Computed values

- TaGe2 (P6222): r2SCAN volume 16 Å³ per atom; vs experimental value: volume 15.79 Å³/atom (diffraction)
- hcp lanthanum, (0001) biaxial strain, ε_∥ = +3%, ε_⊥ = 0: LDA density of states within about 0.2 eV of the Fermi level 1.842 states/eV per atom, energy relative to the unstrained cell 10.57 meV/atom, mean in-plane stress, positive in tension 1.612 GPa
- Sc2InN3 (No. 71): PBE lattice constant a 3.250 Å, lattice constant b 4.583 Å, lattice constant c 9.675 Å, density 5.687 g/cm³, mean distance to the nearest neighbour 2.244 Å
- SnHfO4 (Cmmm): GW (G0W0@PBE) computed band gap 4.0 eV